compound & space group & system & method & remark & result & experimental value \\
\hline
barium yttrium oxide Ba3Y4O9 & R3 & - & r2SCAN & - & cell volume per atom 17.0 Å³/atom & - \\
Co4ZrTaSi4 & Cmmm & - & PBEsol & - & cell volume per atom 12.8 Å³/atom & - \\
Mg6S2Te3Se & P1 & - & r2SCAN & - & theoretical electronic band gap 2.89 eV & - \\
MgScHf & P3m1 & - & revTPSS & - & cell volume per atom 22.7 Å³/atom & - \\
tetragonal BaTiO3 & - & (110) in-plane biaxial strain of -2.4%, no out-of-plane cell relaxation & LDA & - & theoretical electronic band gap 1.80 eV & BaTiO3 (P4mm): band gap 3.3 eV (n-type) \\
Ta4SiC2As & P-6m2 & - & r2SCAN & - & intrinsic resistivity at 300 K 19.0 μΩ cm & - \\
MgCd5Zn4Sn2 intermetallic & I4/mmm & - & PET-OMAD-S (machine-learned potential) & doubtful: the cell and its end members may not have kept one structure & mixing enthalpy with respect to P4/mmm Mg3Zn2Sn and P4/mmm Cd3Zn2Sn -4.110 meV per atom & - \\
Sn2Zn3SSe4 & R3m & - & PBEsol & - & enthalpy of formation -0.42 eV atom⁻¹ & - \\
nickel boride NiB & I4_1/amd & - & r2SCAN-L & - & cell volume per atom 8.0 Å³/atom & NiB (Cmcm): volume 8.02 Å³/atom (diffraction) \\
BeZn5S4Te2 & Cm & - & PET-MAD-S 1.6 (machine-learned potential) & - & cell volume per atom 21.5 Å³/atom & - \\
Lu2TeSeH2 & P-6m2 & - & LDA & - & cell volume per atom 15.6 Å³/atom & - \\
CaYAsS & R3m & cell parameters taken from CaYPS & HSE06 & - & theoretical E_g (direct) 1.689 eV & - \\
AgSnSb & F-43m & +0.75% uniaxial strain along [001] & r2SCAN & - & cell volume per atom 26.4 Å³/atom & - \\
CrPd2 intermetallic & Fmmm & - & HSE06 & - & mean density of states in a window of roughly ±0.4 eV centred on E_F 0.464 states/eV per atom; highest Gamma-point phonon wavenumber of the calculated cell 243.5 cm^-1; largest local magnetic moment (spin contribution) 3.631 μB & - \\
NaZrAsO5 & C2/c & - & SevenNet-0 (machine-learned potential) & - & bulk modulus K 56 GPa & - \\
lanthanum cobalt nickel oxide La2CoNiO6 & R-3 & +3.6% shear, axes [11-20] and [1-100] & r2SCAN & - & net magnetic moment μ 0.30 μB per atom & - \\
Ga2BN2P & Imm2 & under uniaxial strain of +1% in the [001] direction & HSEsol & - & theoretical E_g (direct) 2.283 eV & - \\
BaIrRhB2 & I-4m2 & - & PBEsol & - & bulk modulus K 103 GPa & - \\
Ra2ScBiO6 & Fm-3m & - & PBEsol & doubtful & conduction-band effective mass 0.35 m0 & - \\
magnesium zinc oxide Mg5ZnO6 & P-6m2 & external pressure of 4 GPa & HSE06 & - & theoretical E_g (direct) 4.773 eV & - \\
Ca3Sr3As4P2 & P-62m & - & PET-OMAD-S (machine-learned potential) & without LO-TO splitting & ω_max(Γ) 423 cm^-1 & - \\
Cd8SeTe7 & P-42m & - & PBEsol & - & harmonic mean of the directional hole effective masses 0.133 m0; Voigt–Reuss–Hill shear modulus 14.25 GPa; aggregate Young's modulus Y (VRH) 38.46 GPa; c11 54.12 GPa; c12 36.82 GPa & - \\
Ir3RhCu & Cm & - & PBEsol & - & bulk modulus K 321 GPa & - \\
NbMoPtAl5 intermetallic & Pmm2 & - & MACE-MPA-0 (machine-learned potential) & - & Voigt–Reuss–Hill shear modulus 66.11 GPa; aggregate Young's modulus Y (VRH) 174.2 GPa; Poisson's ratio (Voigt–Reuss–Hill average) 0.318; longitudinal acoustic velocity (polycrystalline average) 5.912 km/s; polycrystalline transverse sound velocity 3.056 km/s; θ_D^el 411.1 K & - \\
Ti6Al3CN2 & C2/m & - & HSE12s & - & mean density of states in a window of roughly ±0.4 eV centred on E_F 0.360 states/eV per atom & - \\
sodium zinc gallium oxide NaZn2GaO4 & I-42m & (110) in-plane biaxial strain of +2% & LDA & - & E(ε) − E(0) 4.477 meV per atom; ⟨σ_∥⟩ (tension positive) 3.125 GPa & - \\
europium iron hydride Eu2FeH6 & Fm-3m & (001) in-plane biaxial strain of +1%, no out-of-plane cell relaxation & PBEsol & - & frequency of the lowest Γ-point optical mode (negative values denote imaginary frequencies) 105.6 cm^-1 & - \\
magnesium lead zinc selenide Mg2PbZnSe4 & I-42m & - & mBEEF & - & enthalpy of formation -0.95 eV atom⁻¹ & - \\
vanadium phosphide VP & P-6m2 & - & HSE06 & - & theoretical electronic band gap 0.00 eV & - \\
GaAl3P3Sb & Cm & -3% strain along the [010] axis, no transverse cell relaxation & r2SCAN & without LO-TO splitting & ω_max(Γ) 437 cm^-1 & - \\
NbV3O10 & Pm & - & r2SCAN+D3(BJ) & - & cell volume per atom 12.6 Å³/atom & - \\
cesium osmium fluoride CsOsF6 & R-3 & - & SevenNet-0 (machine-learned potential) & - & cell volume per atom 19.0 Å³/atom & - \\